Computed values

Cu6BiSbSe8 [Amm2]; PET-MAD-S 1.6 (machine-learned potential); volume per atom: 23.2 Å³ per atom
C4H8N2O4 [C2/m], at 4 gigapascals; HSE06+D3; volume strain ε_V: -12.14 %
LuCo2As2 [I4/mmm]; PBEsol; Young's modulus (Voigt–Reuss–Hill average): 170.4 GPa; C11: 227.9 GPa; C12: 83.46 GPa; C13: 109.1 GPa; C33: 229.4 GPa; C44: 69.23 GPa
Sc4AsSe3 [Cmmm], under uniaxial strain of +3% in the [010] direction; WC; electronic DOS in a window of about ±0.2 eV centered on the Fermi energy: 0.512 states/eV per atom
Ta2CoSi2 [P4/mbm]; r2SCAN; heat of formation: -0.44 eV/atom
Ca4Ni4Cd [C2/m]; HISS; calculated band gap E_g: 0.00 eV
Sr2Li2CoO2Se2 [I4/mmm]; PBEsol; heat of formation: -1.70 eV/atom
Ti2FePdAs2 [I-42d], at 2.5 gigapascals; DD-r²SCANH; calculated band gap E_g: 1.21 eV
Sr3Au6Zn3AlGa2 [F222], -1.5% biaxial strain parallel to (010); PBEsol; electronic DOS in a window of about ±0.4 eV centered on the Fermi energy: 0.454 states/eV per atom; strain energy per atom: 1.495 meV atom⁻¹; mean in-plane stress σ_∥ (positive = tensile): -0.732 GPa
C22F14 [P2_1/c], -2% biaxial strain parallel to (010); HSE12; calculated band gap E_g: 1.38 eV [observed: C22F14 (P21/c): optical gap = 1.78 eV (film, spectroscopic ellipsometry)]
FeGe2 [P4_2/mnm]; LDA; volume per atom: 15.9 Å³ per atom
Al4SnSiTe2 [I-4], +2% biaxial strain parallel to (001); HSE06; a: 6.199 angstrom; cell parameter along the c axis: 12.00 angstrom; mass density: 3.673 g/cm3; nearest-neighbor distance averaged over all atoms: 2.560 angstrom; shortest bond length from Al to its first coordination sphere: 2.458 angstrom; maximum distance from Al to its first-shell neighbors: 2.793 angstrom
Ni3Ag2CuSn2 [Pm]; r2SCAN; mass density: 9.722 g/cm3; nearest-neighbor distance averaged over all atoms: 2.610 angstrom; a: 5.420 angstrom; lattice constant b: 4.415 angstrom; cell parameter along the c axis: 5.569 angstrom; angle between the a and c axes of the conventional cell: 117.4 °
tetragonal Mo5Si3; MGGAC; electronic DOS in a window of about ±0.4 eV centered on the Fermi energy: 0.612 states/eV per atom
MoTi3NiSi7 [Pmm2], fixed MoCo3NiSi7 cell; r2SCAN; electronic DOS in a window of about ±0.4 eV centered on the Fermi energy: 0.436 states/eV per atom
C4H6O2Se2 [P-1]; PET-OMAD-S+D3(BJ) (machine-learned potential); volume per atom: 10.7 Å³ per atom
Co5Ge3 [Cmmm]; r2SCAN; net magnetic moment μ: 0.22 μB per atom
CdMnSi [P4/nmm]; rVV10 (remark: not the ground state); net magnetic moment μ: 0.58 μB per atom
NbZn2Co [P4/mmm]; r2SCAN; wavenumber of the lowest-lying optical phonon at the Brillouin zone centre (negative if imaginary): 108.7 cm^-1
LiAlSiS4 [I-4]; HSE06; volume per atom: 21.3 Å³ per atom
MgTaCo4Ga2 [P4/mmm]; r2SCAN; reflectance (589 nm): 49.93 %; n(589 nm): 3.885; n(193 nm): 1.884
LaIrFeB2 [I-4m2]; MACE-MPA-0 (machine-learned potential) (remark: without LO-TO splitting); highest optical phonon frequency at Γ: 627 cm^-1
PbSiO3 [Pmmn], on the lattice of PbCO3; r²SCAN+rVV10; onset of the high-absorption region (α ≥ 10/μm): 4.237 eV; reflectance (589 nm): 15.04 %; n(589 nm): 2.267; extinction coefficient k at 589 nm: 0.000; n(193 nm): 2.401; extinction coefficient k at 193 nm: 1.298 [observed: unstrained PbSiO3 (monoclinic): refractive index = 1.961 (at 589 nm, anisotropic crystal)]
CrBiS2 [C2/m]; HSE06; heat of formation: -0.74 eV/atom
BaPdGa6 [P4/mmm], +2% biaxial strain parallel to (001); TM; calculated band gap E_g: 0.00 eV
CrRh2 [I4/mmm]; RPA@r²SCAN; heat of formation: -0.12 eV/atom
HfZrPtS6 [Cm]; rVV10; volume per atom: 21.7 Å³ per atom
Ag2HgSiSe2Te2 [Pm]; r2SCAN; volume per atom: 28.5 Å³ per atom
Fe3Pd3Pt2 [Pmmm]; WC; net magnetic moment μ: 1.37 μB per atom
Sc2GeO5 [C2/c], under uniaxial strain of -1% in the [010] direction; r2SCAN (remark: without LO-TO splitting); highest optical phonon frequency at Γ: 855 cm^-1
EuMg5Ga2 [Immm]; PBEsol; net magnetic moment μ: 0.87 μB per atom
La2NiVO6 [R-3]; r²SCAN+rVV10; net magnetic moment μ: 0.10 μB per atom